Simulation summary

Rh2SbO6 (space group P4_2/mnm, No. 136) by DFT (r2SCAN) => E_form -1.18 eV/atom
Sn2SeS (space group Pmc21), 119Sn Mössbauer spectrum by r²SCAN+rVV10 => average Mössbauer isomer shift (IS) referenced to CaSnO3 or SnO2 3.28 mm/s
PuO2(SeO3) (space group P21/m) by r²SCAN+rVV10 => CBM effective mass 22.00 m_0
BFO (space group C2/c, No. 15) by r²SCAN+U => G-modulus 66.0 GPa, Young's modulus (Y) 167 GPa, ν 0.26, density 8.36 g/cc, modulus of hydrostatic compression 115 GPa, universal elastic anisotropy index 0.19; vs experiment: BiFeO3 (R3c): bulk modulus 100 GPa (powder, synchrotron XRD in a diamond anvil cell at room temperature); BiFeO3 (phase not stated): density 8.38 g/cm³ (ceramic, X-ray density, nominal composition, minor impurity phases present, X-ray diffraction)
Th(SO4)2·9H2O (space group P2_1/m, No. 11) by r²SCAN+rVV10 shifted to the HSE06 gap => RI at 589 nm (17° from the c axis) 1.53, refractive index n at 27° from [100] (λ = 589 nm) 1.55, index of refraction along b at a wavelength of 589 nm 1.55
ZnCr2Se2S2 (space group F-43m, No. 216) by DFT (r2SCAN) => Zn 3d orbital occupancy per atom 10, mean energy of the filled zinc 3d states measured from the valence band edge -6.84 eV, Cr 3d orbital occupancy per atom 4.7, mean energy of the filled chromium 3d states measured from the valence band edge -2.12 eV, Se 4p orbital occupancy per atom 4.7, mean energy of the filled selenium 4p states measured from the valence band edge -2.77 eV
Sr2GaOsO6 (space group Fm-3m) by DFT (r2SCAN) => calculated direct band gap 1.17 eV, calculated Eg (with SOC) 0.80 eV
Sr5O4 (space group I4/m, No. 87) by DFT (r2SCAN) => Bader volume averaged over Sr sites 19.4 Å³, Bader volume averaged over O sites 18.1 Å³
BaNi2As4 (space group Fddd, No. 70) by DFT (r2SCAN) => DOS(EF) 0.44 per eV per atom
ZnInF5·7H2O (space group P-1, No. 2) by r²SCAN+rVV10 shifted to the HSE06 gap => refractive index extrapolated to infinite wavelength 1.44, electronic dielectric constant 2.08, refractive index at 589 nm 1.45, zero-frequency electronic birefringence Δn(0) 0.021, double refraction for 589 nm light 0.021, Abbe no. 90
La2Co3Si (space group R-3m) by DFT (r2SCAN) => unscreened Drude plasma frequency ħω_p 3.95 eV, smallest eigenvalue of the unscreened plasma frequency tensor 3.54 eV, lowest volume plasmon energy Ep 14.35 eV, solar absorptance of an opaque sample 42 %, fraction of daylight transmitted by a 10-nm-thick film 18 %, hyperbolic window width 0.00 eV
Sr4N2S (space group Cmcm, No. 63) by DFT (r2SCAN) => Vzz at the N nucleus -0.95 ×10²¹ V/m², N-site field-gradient asymmetry parameter 0.47, unsigned quadrupole coupling constant (QCC) of N 0.472 MHz, position of the highest-frequency peak in the nitrogen NQR spectrum 0.409 MHz, Vzz at the S nucleus -2.66 ×10²¹ V/m², S-site field-gradient asymmetry parameter 0.67
LaPd3Ga4 (space group P4/mmm, No. 123) by DFT (r2SCAN) => CIE 1976 lightness 84, CIE a* -1, b* 12, C*ab 12
Sr2Au3Zn4Bi (space group P-4m2, No. 115) by DFT (r2SCAN) => DOS(EF) 0.39 per eV per atom
Ca3AgZn2 (space group P4/mmm, No. 123) by DFT (r2SCAN) => spectral reflectance R(λ) at 450 nm 53 %, spectral reflectance R(λ) at 550 nm 41 %, spectral reflectance R(λ) at 633 nm 59 %, spectral reflectance R(λ) at 650 nm 66 %
FeCo5 (space group C2/m, No. 12) by DFT (r2SCAN) => Bader volume averaged over Fe sites 10.6 Å³, Bader volume averaged over Co sites 11.1 Å³
Rb3CuF5 (space group P4/mbm, No. 127) by DFT (r2SCAN) => first-neighbor distance r(Cu–F) 1.86 Å, first-neighbor distance r(Rb–F) 2.71 Å
BaRhSn3 (space group I4mm) by DFT (r2SCAN) => Re εr at 633 nm wavelength 0.07, Im(ε) at 633 nm 14
ZrCu2Zn3 (space group P6/mmm, No. 191) by DFT (r2SCAN) => elastic constant C11 222 GPa, elastic constant C12 92.5 GPa, elastic constant C13 75.4 GPa, elastic constant C33 255 GPa, elastic constant C44 72.8 GPa
ThRu2Si2 (space group I4/mmm, No. 139) by DFT (r2SCAN) => Vzz at the Th nucleus -35.1 ×10²¹ V/m², Th-site field-gradient asymmetry parameter 0.00, unsigned quadrupole coupling constant (QCC) of Th 2643 MHz, position of the highest-frequency peak in the thorium NQR spectrum 793 MHz, Vzz at the Ru nucleus 2.45 ×10²¹ V/m², Ru-site field-gradient asymmetry parameter 0.00
ScIn2Al (space group P4/mmm, No. 123) by DFT (r2SCAN) => Re εr at 633 nm wavelength -10, Im(ε) at 633 nm 42
CsRb2PdF6 (space group P2_1/c, No. 14) by DFT (r2SCAN) => net magnetization 0.00 μB per atom
CsRbSiTeSeS (space group C2/m, No. 12) by r²SCAN+rVV10 shifted to the HSE06 gap => refractive index extrapolated to infinite wavelength 2.04, electronic dielectric constant 4.14, refractive index at 589 nm 2.13, zero-frequency electronic birefringence Δn(0) 0.212, double refraction for 589 nm light 0.278, Abbe no. 15
RhPdAl (space group I4mm, No. 107) by DFT (r2SCAN) => average Bader charge of Rh -1.22 e, average Bader charge of Pd -0.87 e, average Bader charge of Al 2.09 e